AlYN2 [R-3m], (11-20)-oriented surface, slab thickness = 9.6 Å by DFT-LDA (remark: doubtful: it includes the strain energy of another functional's geometry) -> surface energy σ 2.07 J/m2
AgAl3 [C2/m], (100) surface, 4.8 Å film by PBE+D3(BJ) -> work function φ 4.29 eV
Al6Co2RhCu3 [Cmmm] by GGA-PBEsol (remark: doubtful) -> highest spin magnetic moment among all atomic sites 0.206 Bohr magnetons
hexagonal LaH3O3 [P63/m] by GGA-PBEsol -> highest zone-center phonon frequency of the computed cell 3662 cm-1
Al3Co2 [C2/m], (100)-oriented surface, slab thickness = 11.1 Å by GGA-PBEsol -> surface energy σ 1.50 J/m2
NiCo2Si6 [P-3m1], As_Si center (next to 1 Co and 3 Ni), with 4.17% arsenic by GGA-PBEsol -> DOS near E_F (about ±0.4 eV) 0.245 states/eV per atom
Co2FeMn [Immm], (010)-oriented surface, slab thickness = 8.1 Å by GGA-PBE -> DOS spin polarization near E_F -43.77 %, highest spin magnetic moment among all atomic sites 3.390 Bohr magnetons
FeCo [Cmme], (110)-oriented surface, slab thickness = 9.1 Å by r²SCAN (remark: doubtful: it includes the strain energy of another functional's geometry) -> surface energy σ 2.96 J/m2
AlTa [P-6m2], (11-20)-oriented surface, slab thickness = 4.4 Å by GGA-PBE -> work function φ 3.86 eV
NbWMo2S8 [P-6m2] by GFN1-xTB (tight binding) -> cell volume per atom 17.2 Å^3/atom
BAs [P-6m2] by HSE06@PBE -> theoretical energy gap 0.88 eV; vs expt.: BAs (zincblende, F-43m): band gap 1.83 eV (single crystal, UV-Vis transmission)
HfTiZr2Nb2N6 [Amm2] by PET-MAD-S 1.6 (machine-learned potential) -> cell volume per atom 11.2 Å^3/atom
MnCo2Si, (110) film, about 8 Å thick, with Rh for the outermost Co by GGA-PBEsol -> work function φ 4.81 eV
SnTiS2Se2 [P3m1], Sb_Ti center, 1-in-4 replacement by optB86b-vdW (remark: doubtful: it includes the strain energy of another functional's geometry) -> energy of substitution 3.14 eV
AlGa4As4Sb [Imm2], (100)-oriented surface, slab thickness = 4.1 Å by GGA-PBE -> mean nearest-neighbour (NN) spacing 2.451 Å, separation of the film's two opposite outermost atomic planes 3.022 Å, minimum nearest-neighbour distance 2.422 Å
SnSi2Ge3 [Imm2], (010)-oriented surface, H-terminated 6.1 Å slab by r²SCAN -> distance between the slab's top and bottom atomic planes, not counting H 4.222 Å, shortest distance between non-H atoms 2.377 Å
beta-Si3N4, (0001)-oriented surface, slab thickness = 5.9 Å by GGA-PBEsol (remark: doubtful: it includes the strain energy of another functional's geometry) -> surface energy σ 2.77 J/m2; vs expt.: Si3N4 (phase not stated): mean surface energy 1.8 J/m² (clean powder surface)
Na2NiTiO4 [P2/m], neutral Ni-on-Na antisite (site 2 of 2), 32-atom cell by GGA-PBE (remark: doubtful: the cell's symmetry or starting geometry may have kept it from a lower structure) -> mean outward displacement of first-shell atoms from the defect site -0.040 Å, maximum host-atom displacement 0.045 Å
MoRb4Se3S [R3m] by PET-OMat-S (machine-learned potential) -> ΔE_f -0.84 eV atom⁻¹
Al5BN6 [R3] by DFT-LDA -> theoretical width of the largest electronic gap close to E_F 4.576 eV, theoretical occupied-unoccupied gap 4.576 eV
NaAsH6 [R-3m] by GGA-PBE -> theoretical energy gap 0.00 eV
IrTe2 [P-3m1], Sb_Te center, 1-in-18 replacement by PBE+D3(BJ) -> lattice parameter a 3.932 Å, cell parameter along the c axis 5.308 Å, average of the 3 shortest interatomic distances from the doping site 2.667 Å, volumetric strain based on volume per atom -0.204 %
delafossite CuInO2 [R-3m], (11-20) surface, 10.1 Å film by r²SCAN -> theoretical energy gap 0.48 eV
KAlMo2O8 [P-3m1], (10-10) surface, 9.7 Å film by WC -> conduction band minimum below the vacuum level 5.88 eV